We ran HSE06@PBE on zinc-blende BN (+2% equibiaxial strain in (110)) and found that its theoretical band gap is 5.67 eV. As measured, unstrained BN (cubic, F-43m) has a band gap of 6.0 eV. When tetragonal IrRhAl2 intermetallic (P4/mmm) is calculated with revPBE, the theoretical band gap is 0.00 eV. We ran DFT-PBE on hexagonal RuMo3N4 (ruthenium molybdenum nitride) (P-6m2) and found that its theoretical band gap is 0.00 eV. We ran revPBE on hexagonal TiB2 (+2.4% [1-100] uniaxial strain) and found that its theoretical band gap is 0.00 eV. In the lab, unstrained TiB2 (P6/mmm) shows a band gap of 0 eV (a metal, no gap). We ran HSE06@PBE on ZnTe (zinc telluride) and found that its theoretical band gap is 2.20 eV. In the lab, it shows a band gap of 2.2 eV (cubic, 298 K). When inverse perovskite PbBa3O is calculated with LAK, the theoretical band gap is 0.00 eV. When wurtzite BP (P6_3mc) is calculated with B3LYP, the theoretical band gap is 2.48 eV. Experimentally, BP (F-43m) has a band gap of 2.0 eV (300 K). We ran DFT (LDA) on fluorite-type SrCl2 (+1% equibiaxial strain in (001)) and found that its theoretical band gap is 5.19 eV. In experiments on unstrained SrCl2 (Fm-3m), the band gap is 7.5 eV (Cl K and L2). When rhombohedral BAlN2 (R-3m) is calculated with DFT (LDA), the theoretical band gap is 2.81 eV. When trigonal CaZn2P2 (calcium zinc phosphide) (P-3m1) (at p = 20 GPa) is calculated with HSE06@PBE, the theoretical band gap is 1.28 eV. We ran DFT (LDA) on delafossite GaCuO2 (R-3m) and found that its theoretical band gap is 0.91 eV. As measured, it has a band gap of 2.55 eV (powder, optical absorption). When alpha-GeTe (R3m) (-3% biaxial strain in the (0001) plane) is calculated with WC, the theoretical band gap is 0.00 eV. Measurements on unstrained GeTe (distorted rock salt, R3m) find a band gap of 0.6 eV. We ran PBE+U on monoclinic Cu3La2AlO6 (copper lanthanum aluminum oxide) (C2/m) and found that its theoretical band gap is 2.42 eV. When tetragonal Zn2SeTe (P-4m2) (at p = 4 GPa) is calculated with DFT-PBEsol, the theoretical band gap is 1.06 eV. In the lab, ZnSe0.5Te0.5 (alloy, F-43m) at ambient pressure shows a band gap of 2.3 eV. When hexagonal LaRh3B2 (lanthanum rhodium boride) (P6/mmm) is calculated with DFT-PBEsol, the theoretical band gap is 0.00 eV. Experimentally, LaRh3B2 (P6/mmm) has a band gap of 0 eV (a metal, no gap). When hcp Y (P63/mmc) (+1.5% biaxial strain in the (11-20) plane) is calculated with PBEsol+SOC, the theoretical band gap is 0.00 eV. In the lab, unstrained Y (α, P63/mmc) shows a band gap of 0 eV (a metal, no gap). We ran hybrid DFT (HSE06) on cubic TiNiSi (titanium nickel silicide) (F-43m) (at p = 10 GPa) and found that its theoretical band gap is 1.11 eV. We ran DFT (r2SCAN) on cubic CeO2 (+1% equibiaxial strain in (001)) and found that its theoretical band gap is 2.08 eV. When unstrained CeO2 (cubic, Fm-3m) is measured, the band gap is 3.2 eV. When zinc-blende ZnS is calculated with hybrid DFT (HSE06), the theoretical band gap is 3.49 eV. In the lab, ZnS (F-43m) shows a band gap of 3.54 eV (zincblende, 300 K, direct). We ran DFT (LDA) on 1T-SnSSe and found that its theoretical band gap is 0.57 eV. In the lab, SnSSe (alloy, P-3m1) shows a band gap of 1.59 eV (nanostructure, diffuse reflectance). We ran LAK on tetragonal ScCu2Si2 (scandium copper silicide) (I4/mmm) and found that its theoretical band gap is 0.00 eV. We ran DFT-PBEsol on ScAu (R-3m) and found that its theoretical band gap is 0.00 eV. As measured, ScAu (CsCl type, Pm-3m) has a band gap of 0 eV (a metal, no gap). We ran HSE06@PBE on NaZnAs (P4/nmm) and found that its theoretical band gap is 1.23 eV. We ran DFT (LDA) on thortveitite (Sc2Si2O7) and found that its theoretical band gap is 4.47 eV. When cubic Hf3ZrNi4Sn4 intermetallic (P-43m) is calculated with DFT-PBEsol, the theoretical band gap is 0.41 eV. We ran HSE06@PBE on tetragonal Ca2SeS (P4/mmm) and found that its theoretical band gap is 3.25 eV. We ran rSCAN on cubic LuRu intermetallic (Pm-3m) and found that its theoretical band gap is 0.00 eV. We ran DFT-PBE on C54 TiSi2 (Fddd) (+0.75% uniaxial strain along [010]) and found that its theoretical band gap is 0.00 eV. In experiments on unstrained TiSi2 (Fddd), the band gap is 0 eV (a metal, no gap). We ran GW (G₀W₀@PBEsol) on AlN (aluminum nitride) (at p = 4.5 GPa) and found that its theoretical band gap is 5.98 eV. In experiments on AlN (wurtzite, P63mc) at ambient pressure, the band gap is 6.2 eV (300 K, direct). When wurtzite BeTe (P6_3mc) is calculated with GW (G₀W₀@PBE), the theoretical band gap is 3.06 eV. In experiments on BeTe (zincblende, F-43m), the band gap is 2.7 eV. When orthorhombic SnGeO4 (Cmmm) is calculated with DFT (r2SCAN), the theoretical band gap is 1.73 eV. When AlB2-type ScB2 (at p = 6 GPa) is calculated with DFT-PBE, the theoretical band gap is 0.00 eV. In experiments on ScB2 (P6/mmm) at ambient pressure, the band gap is 0 eV (a metal, no gap).